{"formula": "zinc-blende ZnS", "sg": "F-43m", "case": "+3% biaxial strain in the (001) plane", "xc": "optB88-vdW", "theoretical Eg (direct) [eV]": 1.725, "observed": "unstrained ZnS (β, F-43m): band gap 3.6 eV (0 K)"}
{"formula": "InAl2P2As", "sg": "I-4m2", "xc": "GGA-PBEsol", "theoretical Eg (direct) [eV]": 1.675}
{"formula": "Zn2SSe", "sg": "P-4m2", "case": "+1.5% biaxial strain in the (001) plane", "xc": "PBE0@PBE", "theoretical Eg (direct) [eV]": 3.434}
{"formula": "SrCP2", "sg": "#166", "xc": "PBE0@PBE", "theoretical Eg (direct) [eV]": 2.169}
{"formula": "wurtzite AlP", "xc": "rSCAN", "theoretical Eg (direct) [eV]": 2.893, "observed": "AlP (F-43m): smallest direct gap 3.62 eV (experimental value from Madelung's handbook)"}
{"formula": "lithium zirconium nitride (Li2ZrN2)", "sg": "#164", "case": "-1% uniaxial strain parallel to [11-20]", "xc": "DFT-LDA", "theoretical Eg (direct) [eV]": 2.263}
{"formula": "BN", "sg": "#216", "xc": "GGA-PBEsol", "theoretical Eg (direct) [eV]": 8.790, "observed": "BN (hexagonal (h-BN), P63/mmc): smallest direct gap 6.4 eV (film, 300 K, photocurrent spectroscopy)"}
{"formula": "ZnO", "sg": "F-43m", "case": "+2% biaxial strain in the (001) plane, other dimensions held", "xc": "r²SCAN", "theoretical Eg (direct) [eV]": 1.026, "observed": "unstrained ZnO (zinc blende, F-43m): band gap 3.27 eV"}
{"formula": "ordered Cd0.5Zn0.5Te", "sg": "#115", "xc": "HSE", "theoretical Eg (direct) [eV]": 1.774}
{"formula": "half-Heusler LiAlSi", "xc": "HSE", "theoretical Eg (direct) [eV]": 2.299}
{"formula": "wurtzite ZnTe", "case": "(0001)-plane biaxial strain: -1.2%", "xc": "WC", "theoretical Eg (direct) [eV]": 1.240, "observed": "ZnTe (P63mc): band gap 2.3 eV (nanostructure, micro-photoluminescence of single nanowires at room temperature)"}
{"formula": "Al2BP3", "sg": "#156", "case": "(0001)-plane biaxial strain: -0.8%", "xc": "DFT-LDA", "theoretical Eg (direct) [eV]": 1.285}